First-principles data

With HSE06, we obtain for calcium titanium oxide (Ca2Ti3O8) (space group Cmm2, orthorhombic) a calculated smallest valence-to-conduction band separation at the same k-point of 4.67 eV. With HSE06, we obtain for RbNbSeS2 (space group Cc, monoclinic) a calculated smallest valence-to-conduction band separation at the same k-point of 0.76 eV. Calculations on LuTaO4 (space group I41/a) with HSE06 yield a calculated smallest valence-to-conduction band separation at the same k-point of 6.15 eV. Calculations on Ba2GeTe4 (space group P21/m, monoclinic) with HSE06 yield a calculated smallest valence-to-conduction band separation at the same k-point of 1.26 eV. Calculations on Hg8Sb3O4F15 (space group P1) with r2SCAN yield a calculated smallest valence-to-conduction band separation at the same k-point of 2.28 eV. Calculations on Li5OBr3 (space group Immm) with r2SCAN yield a calculated smallest valence-to-conduction band separation at the same k-point of 5.30 eV. With r2SCAN, we obtain for LiGa2SbO6 (space group Pmn21, orthorhombic) a calculated smallest valence-to-conduction band separation at the same k-point of 3.24 eV. With HSE06, we obtain for SrHgGeSe4 (space group Ama2) a calculated smallest valence-to-conduction band separation at the same k-point of 1.98 eV. Measurements on SrHgGeSe4 (Ama2) find an optical gap of 2.42 eV (at an unstated temperature). With r2SCAN, we obtain for Ga2Si2O7 (space group C2/m, monoclinic) a calculated smallest valence-to-conduction band separation at the same k-point of 4.56 eV. Calculations on Bi2InPSe3 (space group P3m1) with rev-vdW-DF2 yield a calculated smallest valence-to-conduction band separation at the same k-point of 0.74 eV. With HSE06, we obtain for RbB2F7 (space group C2) a calculated smallest valence-to-conduction band separation at the same k-point of 10.34 eV. With r2SCAN, we obtain for rubidium actinium hafnium oxide (RbAcHf2O6) (space group Pmn21, orthorhombic) a calculated smallest valence-to-conduction band separation at the same k-point of 4.40 eV. Calculations on lithium cadmium selenide (Li2CdSe2) (space group R3m, rhombohedral) with HSE06 yield a calculated smallest valence-to-conduction band separation at the same k-point of 2.47 eV. Calculations on mercury chloride (Hg3Cl2) (space group C2/m, monoclinic) with HSE06 yield a calculated smallest valence-to-conduction band separation at the same k-point of 2.34 eV. With HSE06, we obtain for SrBeSbH (space group P3m1, trigonal) a calculated smallest valence-to-conduction band separation at the same k-point of 2.76 eV. Calculations on bismuth mercury beryllium fluoride (BiHg2BeF7) (space group P-1, triclinic) with HSE06 yield a calculated smallest valence-to-conduction band separation at the same k-point of 4.13 eV, a calculated E_g^SOC of 3.90 eV, a volumetric mass density of 6.90 g/cm3 and an energy above the lowest-energy combination of other phases of 12 meV/atom. With HSE06, we obtain for (NH4)2NaGaF6 (space group Fm-3m) a calculated smallest valence-to-conduction band separation at the same k-point of 8.44 eV. With HSE06, we obtain for P5S (space group Pm, monoclinic) a calculated smallest valence-to-conduction band separation at the same k-point of 1.22 eV. Calculations on lithium barium hydride (LiBaH3) (space group Pm-3m, cubic) with HSE06 yield a calculated smallest valence-to-conduction band separation at the same k-point of 3.66 eV. With HSE06, we obtain for ordered Mg0.5Zn0.5Se2C2N2 (space group R3, rhombohedral) a calculated smallest valence-to-conduction band separation at the same k-point of 2.87 eV. With HSE06, we obtain for SmOAt (space group P4/nmm) (remark: 4f levels left out) a calculated smallest valence-to-conduction band separation at the same k-point of 3.99 eV. With HSE06, we obtain for Ra2AuBi (space group Fm-3m) a calculated smallest valence-to-conduction band separation at the same k-point of 1.16 eV. With HSE06, we obtain for cesium silver fluoride (CsAgF6) (space group R-3, rhombohedral) a calculated smallest valence-to-conduction band separation at the same k-point of 3.75 eV. Calculations on sodium lithium tantalum sulfide (NaLi2TaS4) (space group I-42m, tetragonal) with r2SCAN yield a calculated smallest valence-to-conduction band separation at the same k-point of 3.26 eV.